Task: estimate the DFT (r2SCAN) result for tetragonal HfZrMoRh (P4mm).
Answer: volume per atom 17.9 Å³/atom

Q: What does DFT (r2SCAN) give for Sc3Rh2Ga (P4/mmm)?
A: The volume per atom is 17.3 Å³/atom.

Task: estimate the DFT (r2SCAN) result for rhombohedral LaMg2Zn2Ga2 (R-3m).
Answer: volume per atom 20.5 Å³/atom

Task: estimate the DFT (r2SCAN) result for monoclinic MgNi3As2 (C2/m).
Answer: volume per atom 13.7 Å³/atom

Q: What does DFT (r2SCAN) give for cubic Ba2IrAgZn6 (Fm-3m)?
A: The volume per atom is 23.8 Å³/atom.

Task: estimate the DFT (r2SCAN) result for hexagonal Ti3Ir2Au3 (P-62m).
Answer: volume per atom 16.3 Å³/atom

Q: What does DFT (r2SCAN) give for tetragonal TaAl14 (P4_2/mnm)?
A: The volume per atom is 16.3 Å³/atom.

Q: What does DFT (r2SCAN) give for rhombohedral ScZrVNi3 (R3m)?
A: The volume per atom is 14.4 Å³/atom.

Task: estimate the r2SCAN+U result for CaCu3Mn3RuO12 (R-3).
Answer: volume per atom 9.7 Å³/atom

Task: estimate the DFT (r2SCAN) result for orthorhombic Zr2Ga3 (Fdd2).
Answer: volume per atom 17.9 Å³/atom
In experiments on it, the volume is 17.85 Å³/atom (diffraction).

Task: estimate the DFT (r2SCAN) result for orthorhombic NiPd6Cu2 (Fmmm).
Answer: volume per atom 13.8 Å³/atom

Task: estimate the r2SCAN+rVV10 result for rhombohedral rhodium(III) iodide (R-3).
Answer: volume per atom 32.5 Å³/atom

Q: What does r2SCAN+rVV10 give for SiH2Br2 (Fdd2)?
A: The volume per atom is 22.9 Å³/atom.

Q: What does DFT (r2SCAN) give for tetragonal Zr5SnSi2 (I4/mcm)?
A: The volume per atom is 20.3 Å³/atom.

Task: estimate the r2SCAN+U result for TlPuCl6 (R-3).
Answer: volume per atom 32.4 Å³/atom

Q: What does r2SCAN+rVV10 give for monoclinic K2Sc2TeS6 (C2/m)?
A: The volume per atom is 25.2 Å³/atom.

Task: estimate the r2SCAN+U result for triclinic CaCr2(P2O7)2 (P1).
Answer: volume per atom 11.7 Å³/atom

Q: What does DFT (r2SCAN) give for Ti5VC3 (C2/m)?
A: The volume per atom is 12.7 Å³/atom.

Q: What does DFT (r2SCAN) give for ZrAuSn2 (P4/mmm)?
A: The volume per atom is 21.2 Å³/atom.

Task: estimate the DFT (r2SCAN) result for monoclinic BaMgZn (P2_1/c).
Answer: volume per atom 31.4 Å³/atom

Q: What does r2SCAN+rVV10 give for trigonal CsTlSnBr6 (P312)?
A: The volume per atom is 42.0 Å³/atom.

Q: What does DFT (r2SCAN) give for monoclinic V6BC3 (P2_1/m)?
A: The volume per atom is 10.0 Å³/atom.

Task: estimate the r2SCAN+rVV10 result for triclinic C13H10BrNO2 (P-1).
Answer: volume per atom 10.2 Å³/atom

Q: What does DFT (r2SCAN) give for monoclinic Mo2Mn4Al3C3 (C2/c)?
A: The volume per atom is 11.9 Å³/atom.